First-principles data

bromargyrite (silver bromide) was studied in MS2, where its a equals 5.756 Å. In the lab, it shows a = 5.774 Å (fcc).
C14 ScMn2 was studied in vdW-DF3-opt2, where its a equals 4.840 Å and its cell length c equals 8.024 Å. In experiments on it, a = 5.033, c = 8.278 Å (MgZn2 type (C14)).
Within revPBE, perovskite barium zirconium sulfide [Pnma, No. 62] is found to have a static dielectric constant of 120.0. When it is measured, the static permittivity is 80 (distorted perovskite (GdFeO3 type), single crystal, impedance spectroscopy).
V5Si3 [I4/mcm] was studied in DFT (LDA), where its net magnetization equals 0.00 μ_B/atom.
cotunnite-type SnCl2 [Pnma] was studied in DFT (r2SCAN), where its atomic volume equals 27.8 Å3/atom. Measurements on it find a volume of 26.49 Å³/atom (diffraction).
tetragonal yttrium phosphate was studied in r2SCANh, where its atomic volume equals 11.9 Å3/atom. Measurements on it find a volume of 11.94 Å³/atom (diffraction).
Within hybrid DFT (HSE06), pyrite iron(II) disulfide is found to have a static dielectric constant of 10.4. Experiment gives it a static permittivity of 24.11.
EuWO4 [I41/a] was studied in HSEsol, where its a equals 5.376 Å and its cell length c equals 11.736 Å. When it is measured, a = 5.411, c = 11.936 Å (scheelite type).
Within DFT (r2SCAN), alpha-bismuth triborate (using r2SCAN+D4 cell and atomic positions) (remark: of the electrons alone, at long wavelengths) is found to have a RI of 1.84 and an optical birefringence of 0.164. Experimentally, it has a refractive index of 1.8111 (at 589 nm, middle principal value).
Within r2SCAN0, GdFe3(BO3)4 [R32] is found to have a theoretical direct band gap of 5.28 eV.
CsCl-type iron monoaluminide was studied in DFT-PBE, where its bulk modulus B equals 177 GPa. In the lab, it shows a bulk modulus of 152 GPa (B2).
Within HSE06+D3, orthorhombic lithium metagermanate [Cmc21, No. 36] is found to have an atomic volume of 10.2 Å3/atom. In the lab, it shows a volume of 10.66 Å³/atom (diffraction).
Within G0W0 from HSE06, zinc blende indium phosphide (based on the r²SCAN-rVV10 crystal structure) is found to have a theoretical direct band gap of 1.59 eV. Experimentally, it has a band gap of 1.41 eV (zincblende, 0 K).
Within PBEsol, Reuss's bound at 300 K, on the crystal relaxed again in that, YAP (yttrium orthoaluminate) is found to have a bulk modulus B of 195 GPa. In the lab, YAlO3 (Pnma) shows a bulk modulus of 204 GPa (room-temperature measured value quoted from Poirier).
Within r2SCAN+D3, antifluorite magnesium stannide [Fm-3m, No. 225] is found to have a static dielectric constant of 21.2. Experimentally, it has a static permittivity of 23.75.
rock salt ytterbium telluride was studied in DFT (r2SCAN), where its zone-centre transverse optical phonon frequency equals 116 1/cm. In experiments on YbTe (Fm-3m), the zone-centre TO phonon is 98 cm⁻¹ (IR).
Within G0W0 from r2SCAN, hexagonal bismuth tellurochloride [P63mc, No. 186] (based on the r²SCAN-rVV10 crystal structure) is found to have a theoretical direct band gap of 2.13 eV. Experimentally, it has a band gap of 0.7 eV (polar hexagonal layered, optical spectroscopy).
Within DFT-PBE, orthorhombic molybdenum diiodide [Cmce, No. 64] (remark: it relaxed far from the starting structure) is found to have an atomic volume of 40.2 Å3/atom. Experimentally, it has a volume of 34.64 Å³/atom (diffraction).
β-pyrochlore KOs2O6 was studied in MS2, where its a equals 10.092 Å. As measured, it has a = 10.09 Å (beta-pyrochlore).
half-Heusler DyNiSb was studied in optB86b-vdW, where its a equals 6.304 Å. Experiment gives it a = 6.298 Å (powder).
Within PBE0, perovskite europium manganite is found to have a C33 of 258 GPa, a C44 of 98.9 GPa and a C66 of 89.4 GPa.
Within DFT (LDA), sylvanite AgAuTe4 is found to have an atomic volume of 25.9 Å3/atom. In experiments on AgAuTe4 (P2/c), the volume is 27.81 Å³/atom (diffraction).
Within r2SCAN+D3, delafossite LaCuO2 [R-3m] is found to have a theoretical band gap of 2.74 eV.
orthorhombic Dy4GaSbS9 [Aea2, No. 41] was studied in rev-vdW-DF2 (remark: 4f levels left out), where its theoretical direct band gap equals 2.20 eV. Experiment gives it a band gap of 2.58 eV (orthorhombic).